* Cs3H4KPd2 (Amm2): HSE06 hybrid DFT theoretical band-gap energy 1.7 eV
* FeGe2HfSc (C2/m): DFT (PBEsol) elastic Debye temperature θ_D 390.9 K
* Cl6KNaSr2 (R3), uniaxial strain ∥ [11-20]: +1.5%: HSE06 hybrid DFT lattice parameter a 7.449 Å, cell parameter along the c axis 19.63 Å, ρ 2.352 g/cm3, average nearest-neighbor distance 2.898 Å, minimum first-shell distance around Sr 2.868 Å, longest Sr–neighbour distance in the first coordination sphere 2.944 Å
* Cr3Si-type trimolybdenum silicide, uniaxial strain ∥ [001]: -4.5%: HSE06 hybrid DFT (remark: doubtful) electronic DOS in a window of about ±0.2 eV centered on the Fermi energy 0.355 states/eV per atom
* Ba4Zr3O10 (I4/mmm), at 12 GPa: SevenNet-l3i5+D3(BJ) (machine-learned potential) V/N 15 Å³/atom
* YScZn6 (P4/mmm): WC formation energy -0.3 eV/atom
* ferroelectric lithium metatantalate (R3c), uniaxial strain ∥ [1-100]: +2%: HSE06 hybrid DFT V/N 11 Å³/atom; vs lab value: unstrained LiTaO3 (R3c): volume 10.56 Å³/atom (diffraction)
* Cl6NS2Sb (Immm), pressure: 6 GPa: rev-vdW-DF2 V/N 21 Å³/atom; vs lab value: Cl6NS2Sb (Immm) at ambient pressure: volume 26.22 Å³/atom (diffraction)
* CuHg2AlSe4 (Cm), -1% uniaxial strain along [001]: WC (remark: doubtful: the gap is so narrow that the bands may be crossed or inverted) theoretical minimum direct band gap 0.114 eV
* Ti3AsO2 (P-3m1), on the lattice of Ti3PO2: HSE06 hybrid DFT electronic DOS in a window of about ±0.2 eV centered on the Fermi energy 0.557 states/eV per atom
* Ni2SeTeY7 (Imm2), uniaxial strain ∥ [001]: +0.5%: DFT (PBEsol) (remark: doubtful: the average over energy may be far from the value at the Fermi level itself, and can even change the other way) electronic DOS in a window of about ±0.4 eV centered on the Fermi energy 0.917 states/eV per atom
* AlGaInN3 (I2_12_12_1): MACE-MPA-0 (machine-learned potential) G_VRH 84.23 GPa, Hill Young's modulus E_H 215.0 GPa, highest zone-center phonon frequency of the computed cell 730.1 1/cm, Poisson's ratio from the Hill-averaged bulk and shear moduli 0.277, Vickers hardness (empirical model) 12.72 GPa, longitudinal sound velocity v_l (polycrystalline) 6.972 km/s
* C12H12S4 (C2/m), pressure: 4.5 GPa: HSE06+D3 theoretical minimum direct band gap 2.744 eV
* HfO3Zn (R-3): HSE06 hybrid DFT (remark: doubtful: it includes the strain energy of another functional's geometry) formation energy -2.8 eV/atom
* Mn4GaAl3 (Pmmm), spins alternating (010) planes: r2SCAN meta-GGA ρ 5.418 g/cm3, average nearest-neighbor distance 2.701 Å
* Pb3Se2Te (P2/m): r2SCAN meta-GGA ρ 8.023 g/cm3, average nearest-neighbor distance 3.123 Å, lattice parameter a 7.718 Å, b 4.457 Å, cell parameter along the c axis 10.92 Å, β (conventional cell) 90.03 deg
* Ge3Mg2O6Zn (Pm), with the lattice vectors of Mg2Sn3ZnO6: HSE06 hybrid DFT theoretical band-gap energy 2.2 eV
* thallium monosulfide (I4/mcm), with the lattice vectors of TlSe: DFT (PBEsol) (remark: without LO-TO splitting) ω_max(Γ) 285 1/cm
* Ag2Se4SnSr (I-42m): HSE06 hybrid DFT (remark: doubtful) theoretical minimum direct band gap 1.341 eV
* Nb2MoAu2 (I4/mmm): DFT-LDA (remark: doubtful: it includes the strain energy of another functional's geometry) formation energy -0.2 eV/atom
* At2Sn (P6_3mc): rev-vdW-DF2 V/N 43 Å³/atom
* Cd3La3RhSn2 (P-62m), with the lattice vectors of La3RhIn3Sn2: r2SCAN meta-GGA electronic DOS in a window of about ±0.2 eV centered on the Fermi energy 0.597 states/eV per atom
* C16H6N4O4 (P2_1), pressure: 3 GPa: PBE0 theoretical minimum direct band gap 2.701 eV
* TiAl5TaRe2 (Cm), on the lattice of TiAl5TaMn2: AM05 electronic DOS in a window of about ±0.2 eV centered on the Fermi energy 0.505 states/eV per atom
* S8Ti3Zr (R-3m): rVV10 frequency of the lowest Γ-point optical mode (negative values denote imaginary frequencies) -117.5 1/cm
* Mo3S7TeW (P3m1): DFT-LDA (remark: doubtful: it includes the strain energy of another functional's geometry) formation energy -1.0 eV/atom
* Ga3AlPSb3 (R3m): r2SCAN meta-GGA lattice parameter a 4.236 Å, cell parameter along the c axis 41.41 Å, ρ 4.896 g/cm3, average nearest-neighbor distance 2.545 Å, minimum first-shell distance around Al 2.365 Å, longest Al–neighbour distance in the first coordination sphere 2.628 Å
* Pb3CdSe2Te2 (R-3m), -0.75% biaxial strain in the (11-20) plane: DFT (PBEsol) hole conductivity effective mass (directional harmonic mean) 0.393 m₀, energy difference ΔE with respect to the unstrained lattice 0.801 meV atom⁻¹, mean in-plane stress σ_∥ (positive = tensile) -0.557 GPa
* Pb4ZnS3Se2 (I4mm): r2SCAN meta-GGA ρ 7.244 g/cm3, average nearest-neighbor distance 2.664 Å, lattice parameter a 4.222 Å, cell parameter along the c axis 29.54 Å, average Zn-site bond length (6 nearest neighbors) 2.803 Å
* CaPbSr (Pnma), sheared by +1.2% between the [010] and [001] axes: mBJ electron effective mass 0.28 m₀
* PbMoSe3Te (Pm): rev-vdW-DF2 V/N 26 Å³/atom
* BaLaPd2P2 (P-3m1), -1.2% biaxial strain in the (0001) plane: r2SCAN meta-GGA lattice parameter a 4.192 Å, cell parameter along the c axis 8.827 Å, ρ 6.811 g/cm3, average nearest-neighbor distance 2.699 Å, minimum first-shell distance around Ba 3.364 Å, longest Ba–neighbour distance in the first coordination sphere 3.415 Å